ScFBrI in R3m by vdW-DF-C09 -> volume 22.1 Å³ per atom
As$_2$PbRb$_2$ in Ibam, No. 72 by optB88-vdW -> volume 38.9 Å³ per atom
Ag$_3$Zr$_2$ in P4/nmm, No. 129, under biaxial strain of -2% in the (100) plane by DFT (r2SCAN) -> volume 19.2 Å³ per atom
Cd$_2$HgSe$_4$Zn in Cm, No. 8 by PET-OMat-S (machine-learned potential) -> volume 28.4 Å³ per atom
C$_2$Zr$_3$ in P$\bar{3}$m1, No. 164 by DFT-PBEsol -> volume 15.3 Å³ per atom
CaPtH4 in Immm by PET-OMAD-S (machine-learned potential) (remark: doubtful: it relaxed to a cell whose proportions differ from the given one's by over 8%) -> volume 10.4 Å³ per atom
AlC$_2$Hf$_4$Te in P$\bar{6}$m2, No. 187 by DFT-PBEsol -> volume 16.7 Å³ per atom
Pb$_3$STe$_3$Zn in R3m, No. 160 by PET-OMAD-S (machine-learned potential) -> volume 28.5 Å³ per atom
PSbSe in Immm, No. 71 by hybrid DFT (HSE06) -> volume 23.3 Å³ per atom
ordered HgS$_{0.25}$Se$_{0.75}$ in R3m, No. 160 by DFT (r2SCAN) -> volume 28.7 Å³ per atom
Bi$_2$S$_2$Se in R$\bar{3}$m, No. 166 by HSE06+D3 -> volume 27.4 Å³ per atom
ZrVRu2 in P4/mmm by hybrid DFT (HSE06) -> volume 15.5 Å³ per atom
C$_3$F$_3$La$_2$O$_9$Y in Amm2, No. 38 by SevenNet-0 (machine-learned potential) -> volume 12.2 Å³ per atom
ordered Al$_{0.25}$In$_{0.75}$O in Amm2, No. 38 by DFT-PBEsol -> volume 16.7 Å³ per atom
Mg2CdZn2Te5 in R3m by DFT (LDA) -> volume 30.8 Å³ per atom
4H-silver, uniaxial [11$\bar{2}$0] strain of +2.4% by EAM (force field) -> volume 17.2 Å³ per atom [lab value: unstrained Ag (P63/mmc): volume = 18.04 Å³/atom (diffraction)]